Calculated properties

PBEsol+D3(BJ) run on C6H6Te6 (P21/c) finished: calculated min. direct gap = 1.824 eV
GGA-PBEsol run on CoV11 (Immm, orthorhombic) finished: K_0 = 206 GPa
rev-vdW-DF2 run on 2H-WTe2 (P63/mmc, hexagonal), -0.75% uniaxial strain along [11-20] finished: calculated bandgap = 0.8 eV [lab value: WTe2 (1T' monolayer, Pmn21): band gap 0.06 eV (monolayer, film, ARPES)]
r²SCAN run on Pd4Mn2SiGe (Amm2, orthorhombic), spins ferromagnetic finished: density of states N(E) averaged over approximately E_F ± 0.4 eV = 0.323 states/eV per atom, electron spin polarization in an energy window around E_F = -8.54 %, maximum spin magnetic moment on a single atom = 4.091 Bohr magnetons
GGA-PBEsol run on IrRu5MoW (P1, triclinic) finished: ΔE_f = -0.1 eV/atom
WC run on Al3In2NSb4 (R3m, rhombohedral) (remark: doubtful: it includes the strain energy of another functional's geometry) finished: ΔE_f = 0.0 eV/atom
HSE run on Si2CGe (C2/m, monoclinic) (remark: doubtful: a label or description may not fit the structure that was computed) finished: calculated bandgap = 0.0 eV
HSE12s run on rutile-type PdF2 (P42/mnm, tetragonal), started as rutile (remark: doubtful) finished: calculated bandgap = 0.8 eV
MACE-MPA-0 (machine-learned potential) run on La2RhIn4Ge2 (I4/mmm) finished: minimum optical phonon frequency ω_min at the Γ point (imaginary modes negative) = 50.57 cm^-1
r²SCAN run on Ag3CuC4N4S4 (P1, triclinic) (remark: doubtful: it includes the strain energy of another functional's geometry) finished: ΔE_f = 0.2 eV/atom
r2SCAN+SOC run on Pb5Cu (P4/mmm, tetragonal) finished: density of states N(E) averaged over approximately E_F ± 0.2 eV = 0.419 states/eV per atom
vdW-DF2 run on Ag2Sb2MnSe6 (C2, monoclinic), C2 order with 44% unlike pairs finished: magnetic moment per atom = 0.3 μB/atom